Simulation summary

Formula & Symmetry & System & Method & Remark & Result & experimental value \\
\hline
tetragonal Mg$_2$STe & P4/mmm & 4 GPa & r2SCAN & - & m$_e$* 0.28 m_0 & - \\
trigonal CdMgPI & P3m1 & -0.5% (0001) biaxial strain & LDA & - & strain energy 0.554 meV/atom; average in-plane stress (σ$_{xx}$ + σ$_{yy}$)/2 (tensile > 0) -0.559 GPa & - \\
B3 magnesium selenide & - & - & r2SCAN+D4 & - & theoretical direct band gap 3.383 eV & band gap 4.05 eV (zinc blende, 300 K) \\
orthorhombic Ti$_3$ZrSi$_8$ & Amm2 & uniaxial strain ε = -1.5% along [100] & PBEsol & doubtful: the average over energy may be far from the value at the Fermi level itself, and can even change the other way & electronic DOS in a window of about ±0.4 eV centered on the Fermi energy 0.292 states/eV per atom & - \\
strontium oxide & - & two-dimensional (2D) nanosheet & HSE06@PBE & - & electron affinity 1.13 eV & - \\
auricupride (AuCu$_3$) & - & - & PBEsol & - & electronic DOS in a window of about ±0.2 eV centered on the Fermi energy 0.292 states/eV per atom; average electron speed at the Fermi level 8.536 10⁵ m/s; Voigt–Reuss–Hill shear modulus 56.26 GPa; Hill-averaged Young's modulus 152.1 GPa; elastic stiffness c11 215.3 GPa; elastic stiffness c12 148.9 GPa & C11 190.7 GPa (fcc, single crystal, ordered), C12 138.3 GPa (single crystal); AuCu3 (fcc, Fm-3m): Young's modulus 114.74 GPa (polycrystal) \\
trigonal Ge$_5$C$_3$ & P3m1 & - & PBE & - & electronic DOS in a window of about ±0.2 eV centered on the Fermi energy 0.195 states/eV per atom & - \\
tetragonal CrTaC$_2$ & P4/mmm & - & r2SCAN & - & mean atomic volume 10.4 A^3/atom & - \\
hexagonal Hf$_2$N$_2$S & P6$_3$/mmc & - & PBE & - & lowest Γ-point phonon frequency excluding acoustic modes (imaginary reported as negative) 51.21 cm^-1 & - \\
trigonal InSc$_2$N$_3$ & P-3m1 & - & HSE06 & - & theoretical direct band gap 3.352 eV & - \\
NiTa$_2$O$_5$ & - & two-dimensional (2D) nanosheet & PBEsol & - & electron affinity 5.47 eV & - \\
hexagonal MoWS$_4$ & P-6m2 & +3% (0001) biaxial strain & optB88-vdW & - & m$_e$* 0.62 m_0 & - \\
β-quartz germanium dioxide & - & - & PBEsol & - & energy relative to the Ima2 phase 49.71 meV/atom & - \\
rhombohedral Ga$_5$PAs$_4$ & R3m & +0.5% (0001) biaxial strain & PBE & - & ε$_⊥$ (normal to the (0001) plane) -0.208 % & - \\
monoclinic Ni$_2$Pd & C2/c & -1.6% (010) biaxial strain & PBEsol & - & length of lattice vector a 4.381 Å; b lattice parameter 7.787 Å; lattice parameter c 4.387 Å; density 10.57 g/cm^3; average nearest-neighbour interatomic distance 2.508 Å; smallest first-neighbour distance of nickel 2.503 Å & - \\
MgPb2TeO6 & Fm-3m & -0.5% biaxial strain in the (001) plane & CHGNet 0.3.0 (machine-learned potential) & - & lowest Γ-point phonon frequency excluding acoustic modes (imaginary reported as negative) -156.6 cm^-1 & - \\
LiCaInF6 & P-31c & - & PBE & - & E$_{form}$ -3.09 eV/atom & - \\
CrB-type CaSi & Cmcm & - & PBEsol & - & mean atomic volume 23.1 A^3/atom & volume 24.22 Å³/atom (diffraction) \\
trigonal GeGaSb$_3$Te$_7$ & P3m1 & - & rev-vdW-DF2 & - & mean atomic volume 30.4 A^3/atom & - \\
tetragonal MnCuRbS$_2$ & I-4m2 & -4.5% (001) biaxial strain & PBE & - & mean atomic volume 20.9 A^3/atom & - \\
InGaAs2 & P3m1 & - & PBE & - & mean atomic volume 26.7 A^3/atom & - \\
tetragonal SnSi$_2$Ge$_3$ & I-4m2 & - & PBE & - & length of lattice vector a 4.095 Å; lattice parameter c 17.48 Å; density 4.449 g/cm^3; average nearest-neighbour interatomic distance 2.485 Å; smallest first-neighbour distance of germanium 2.456 Å; longest Ge bond length in the first coordination shell 2.625 Å & - \\
hexagonal boron nitride & P-6m2 & - & rev-vdW-DF2 & - & m$_e$* 0.85 m_0 & - \\
AlBN2 & Pmm2 & - & r2SCAN+D3(BJ) & doubtful & hole conductivity effective mass (directional harmonic mean) 1.098 m_0 & - \\
MgBi2TiO6 & R-3 & - & MACE-MPA-0 (machine-learned potential) & - & B$_0$ 99 GPa & - \\
orthorhombic GaInTe$_2$ & I222 & [100] axis strained by +2.25%, remaining dimensions unchanged & PBE & - & average nearest-neighbour interatomic distance 2.920 Å; smallest first-neighbour distance of gallium 2.696 Å; longest Ga bond length in the first coordination shell 3.664 Å & - \\
CrNbN2 & P4/mmm & +1.6% uniaxial strain along [001] & r2SCAN & - & total magnetic moment per atom 0.63 μB per atom & - \\
alpha-quartz silica & P3$_2$21 & -2% (0001) biaxial strain & PBE & - & mean atomic volume 12.9 A^3/atom & unstrained SiO2 (P3221): volume 12.56 Å³/atom (298 K, diffraction) \\
hexagonal WSSe & P-6m2 & -2% (0001) biaxial strain & PBE+D3(BJ) & - & strain energy 12.81 meV/atom; average in-plane stress (σ$_{xx}$ + σ$_{yy}$)/2 (tensile > 0) -5.704 GPa & - \\
tetragonal AlLaPbO$_4$ & I4mm & - & PBEsol & - & mean atomic volume 12.8 A^3/atom & - \\
2H-CuGaO2 & P63/mmc & - & PBE+D4 & - & theoretical direct band gap 1.475 eV & CuGaO2 (Pna21): band gap 1.47 eV (powder, diffuse reflectance absorption edge) \\
6H-cadmium iodide & P-3m1 & +3% (0001) biaxial strain & PET-OMAD-S+D3(BJ) (machine-learned potential) & - & strain energy 8.572 meV/atom; average in-plane stress (σ$_{xx}$ + σ$_{yy}$)/2 (tensile > 0) 1.395 GPa & - \\